Simulation summary

GGA-PBE predicts that SrSnO3 (P4/mbm) (-0.75% biaxial strain in the (001) plane) has a cell volume per atom of 13.7 Å3/atom. In the lab, unstrained SrSnO3 (Pnma) shows a volume of 13.13 Å³/atom (diffraction).
SevenNet-0 (machine-learned potential) predicts that CdZnGeO4 (Pmc21) (at 4 GPa) has a cell volume per atom of 10.9 Å3/atom.
GGA-PBEsol predicts that LiAuI2 (No. 160) has a B_0 of 25 GPa.
MACE-MPA-0+D3(BJ) (machine-learned potential) predicts that Hg2SeTe (No. 115) has a cell volume per atom of 32.5 Å3/atom.